First-principles data

formula & space group & system & theory & remark & result & measured \\
\hline
monoclinic ordered Mg$_{0.25}$Hg$_{0.75}$S$_{0.5}$Te$_{0.5}$ & Pm & - & r²SCAN & - & density ρ 6.566 g/cm3; mean nearest-neighbor separation 2.581 Å; unit cell dimension a 7.189 Å; length of lattice vector b 4.405 Å; c-axis lattice parameter 7.550 Å; interaxial angle β in the conventional cell 90.26 degrees & - \\
monoclinic InNbS$_4$ & P2/c & - & HSE & - & calculated VBM–CBM gap 0.70 eV & - \\
B2PAs & I-42d & -4.5% uniaxial strain along [110] & r²SCAN & - & cell volume per atom 12.2 A^3/atom & - \\
orthorhombic AlW$_5$ & Cmmm & - & r²SCAN & doubtful: the average over energy may be far from the value at the Fermi level itself, and can even change the other way & electronic density of states near the Fermi level (within about 0.2 eV) 0.764 states/eV per atom & - \\
tetragonal ordered GaP$_{0.2}$As$_{0.8}$ & I$\bar{4}$m2 & - & PET-MAD-S 1.6 (machine-learned potential) & - & bulk modulus B 65 GPa & - \\
orthorhombic O$_5$Sc$_2$Si & Cmc2$_1$ & - & DFT-LDA & - & calculated lowest direct band-gap energy E$_{dir}$ 4.022 eV & - \\
β-As$_2$Te$_3$ & - & ε$_{biax}$ = -0.8% in the (0001) plane & rVV10 & - & cell volume per atom 29.3 A^3/atom & unstrained As2Te3 (C2/m): volume 28.25 Å³/atom (diffraction) \\
tetragonal AgAuCuSbSe$_4$ & I$\bar{4}$ & - & vdW-DF2 & - & cell volume per atom 29.4 A^3/atom & - \\
AlNbO4 & P2/c & +1% biaxial strain in the (100) plane & mTASK & - & calculated lowest direct band-gap energy E$_{dir}$ 4.436 eV & - \\
hexagonal AlAsC$_2$Zr$_4$ & P$\bar{6}$m2 & - & PET-OMAD-S (machine-learned potential) & without LO-TO splitting & maximum zone-center phonon frequency (no LO-TO splitting) 549 cm^-1 & - \\
hexagonal AlNbZr & P6$_3$/mmc & - & HSEsol & - & calculated VBM–CBM gap 0.00 eV & - \\
Bi2TlO4F & C2/m & - & HSE & - & calculated lowest direct band-gap energy E$_{dir}$ 2.716 eV & - \\